GGA-PBEsol gives NbMn<sub>4</sub>Al<sub>8</sub> (I4/mmm) a B<sub>0</sub> of 155 GPa. r²SCAN predicts that BaMoO3 (R-3m) has a total magnetic moment per atom of 0.00 μ_B/atom. r²SCAN predicts that V<sub>2</sub>GaSn (P4/nmm) has a maximum magnetic moment on an individual atom of 1.94 Bohr magnetons, a μ_0M_s of 0.00 T and an absolute DOS spin polarization at E<sub>F</sub> of 0.00 %. r²SCAN predicts that Fr<sub>2</sub>RbScF<sub>6</sub> (Fm-3m) has a shear modulus of 16 GPa and an elastic modulus (E) of 41 GPa. r²SCAN gives L12 CoPt<sub>3</sub> an atomic volume of 14.5 Å³/atom. Experimentally, it has a volume of 14.06 Å³/atom (diffraction). r²SCAN predicts that ZrNbWN<sub>5</sub> (C2/m) has a formation enthalpy of -1.06 eV atom⁻¹. HSE predicts that wurtzite GeSi (P63mc) has a calculated lowest direct bandgap of 1.12 eV and a calculated energy gap including spin-orbit interaction of 0.89 eV. When Si0.5Ge0.5 (alloy, amorphous) is measured, the optical gap is 1.43 eV (film, hydrogenated a-Si,Ge:H, about 50 at.% Ge, magnetron sputtered, Tauc plot). r²SCAN+U gives Ni<sub>2</sub>FeRuO<sub>6</sub> (R3) a total magnetic moment per atom of 0.20 μ_B/atom.